{"formula": "Ag4CuCl5", "sg": "R3m", "case": "+1.6% biaxial strain in the (0001) plane", "xc": "r2SCAN", "volume [Å³/atom]": 25}
{"formula": "Co3Ni", "sg": "P4/mmm", "xc": "EAM (force field)", "volume [Å³/atom]": 11}
{"formula": "CuInSn2O6", "sg": "R3", "case": "+2% uniaxial strain along [11-20]", "xc": "vdW-DF-cx", "calculated band gap [eV]": 0.0}
{"formula": "BaScAuSe3", "sg": "P21/m", "xc": "rSCAN", "remark": "doubtful: it includes the strain energy of another functional's geometry", "formation energy [eV/atom]": -1.6}
{"formula": "PdSn", "sg": "Pnma", "xc": "PET-OMat-S (machine-learned potential)", "volume [Å³/atom]": 20, "lab value": "volume 18.74 Å³/atom (diffraction)"}
{"formula": "NaHg2GaS4", "sg": "P1", "xc": "r2SCAN", "remark": "doubtful: it includes the strain energy of another functional's geometry", "energy relative to the I-42m order [meV/atom]": 25.40}
{"formula": "Rb2PdH6", "sg": "Fm-3m", "xc": "PBEsol", "shear modulus (Hill average) [GPa]": 7.32, "Young's modulus (Hill average) [GPa]": 18.89, "elastic constant C11 [GPa]": 24.67, "elastic constant C12 [GPa]": 10.20, "elastic constant C44 [GPa]": 7.38}
{"formula": "Zr3O", "sg": "P6322", "case": "+3% biaxial strain in the (11-20) plane", "xc": "revTPSS", "density of states within about 0.2 eV of the Fermi level [states/eV per atom]": 0.749}
{"formula": "Cu2CdIn2Se5", "sg": "Cm", "xc": "LDA", "calculated band gap [eV]": 0.0}
{"formula": "AuSbO2", "sg": "R-3m", "case": "on the lattice of InSbO2", "xc": "AM05", "density of states within about 0.2 eV of the Fermi level [states/eV per atom]": 1.081, "mean Fermi velocity [10⁵ m/s]": 3.006}
{"formula": "CoCu3", "sg": "Pm-3m", "case": "spins parallel", "xc": "PBEsol", "lattice constant a [Å]": 3.543, "density [g/cm³]": 9.321, "mean distance to the nearest neighbour [Å]": 2.505}
{"formula": "Zr2PdMn3Al2", "sg": "P3m1", "case": "+1.6% biaxial strain in the (10-10) plane", "xc": "SevenNet-0 (machine-learned potential)", "volume [Å³/atom]": 16}